Calculated properties

MgC2O4 in P2_1/c, no. 14 by r2SCAN => volume per atom 10 Å³ per atom
NiFeAlO4 in P4_122, no. 91 by r²SCAN+U => volume per atom 10 Å³ per atom
Au4Al in P213 by PBE => volume per atom 17 Å³ per atom [lab value: volume 16.59 Å³/atom (diffraction)]
CsRb2Bi in F-43m, no. 216 by r²SCAN+rVV10 => volume per atom 46 Å³ per atom
ordered Zn2NI0.5Cl0.5 in Pmn2_1, no. 31 by r²SCAN+rVV10 => volume per atom 18 Å³ per atom
V2H in P-3m1, no. 164 by r2SCAN => volume per atom 10 Å³ per atom
LaNiSn in Pnma, no. 62 by r2SCAN => volume per atom 22 Å³ per atom
CsRbNaSb in F-43m by r²SCAN+rVV10 => volume per atom 37 Å³ per atom